Q: What does DFT (r2SCAN) give for TcScLaBaO<sub>6</sub> (R3)?
A: The enthalpy of formation is -3.10 eV per atom.

Task: estimate the HSE06+D3 result for PtBr2 (R-3m).
Answer: computed band gap 2.63 eV

Measurements on PbCO3 (Pnma) find a band gap of 4.4 eV.
Task: estimate the hybrid DFT (HSE06) result for lead carbonate (R3m).
Answer: computed band gap 4.90 eV

Q: What does DFT (r2SCAN) give for GdRhZn2 (I4/mmm)?
A: The density is 9.45 g/cm3, the energy above the convex hull of competing phases is 144 meV/atom, the E<sub>coh</sub> is 3.54 eV per atom and the electronic density of states at the Fermi level N(E<sub>F</sub>) is 0.34 per eV per atom.

Task: estimate the r2SCAN+rVV10 result for InSiI<sub>5</sub> (P1).
Answer: density 4.35 g/cm3, energy above the convex hull of competing phases 42 meV/atom and E<sub>coh</sub> 2.56 eV per atom

Q: What does DFT (r2SCAN) give for CuHoSb<sub>2</sub> (P4/nmm)?
A: The centroid of the occupied copper d states is -3.30 eV.

Experiment gives EuPo (Fm-3m) a volume of 37.93 Å³/atom (diffraction).
Q: What does r2SCAN+rVV10 give for europium polonide (Fm-3m)?
A: The V/N is 37.1 Å³ per atom.

Q: What does DFT (r2SCAN) give for ReLiNF<sub>5</sub> (P-1)?
A: The V/N is 14.0 Å³ per atom.

Task: estimate the DFT (r2SCAN) result for RbLiBeF4 (P63).
Answer: r2SCAN-calculated ε<sub>inf</sub> 1.84

Task: estimate the DFT (r2SCAN) result for RuKO<sub>3</sub> (R-3).
Answer: V/N 14.5 Å³ per atom

Q: What does r2SCAN+rVV10 give for KCuF4 (Pbcm)?
A: The enthalpy of formation is -2.24 eV per atom.

Task: estimate the optB86b-vdW result for AgErTe<sub>2</sub> (P3m1).
Answer: enthalpy of formation -0.84 eV per atom

Task: estimate the r2SCAN+U result for V<sub>2</sub>MnO<sub>7</sub> (C2) (element: Mg).
Answer: avg. E<sub>bind</sub> of interstitial Mg 6.28 eV per atom, average magnesium insertion voltage 3.14 V, volume expansion upon Mg insertion 9.4 %, energy above competing phases after full Mg insertion 6 meV/atom and V<sub>avg</sub> for Mg intercalation 3.14 V

Task: estimate the r2SCAN+rVV10 result for potassium metavanadate (P2<sub>1</sub>).
Answer: net magnetization 0.00 μ_B/atom

Q: What does DFT (r2SCAN) give for Fe<sub>3</sub>Ca<sub>2</sub>As<sub>4</sub> (P2/c)?
A: The max. atomic moment is 2.66 μ_B, the μ_0M_s is 0.16 T, the abs(P(E<sub>F</sub>)) is 26 % and the ferromagnetic stabilization energy relative to the lowest competing magnetic order is -95 meV per magnetic atom.

Q: What does hybrid DFT (HSE06) give for InLiSi<sub>2</sub>Se<sub>6</sub> (Fdd2)?
A: The computed band gap is 2.78 eV.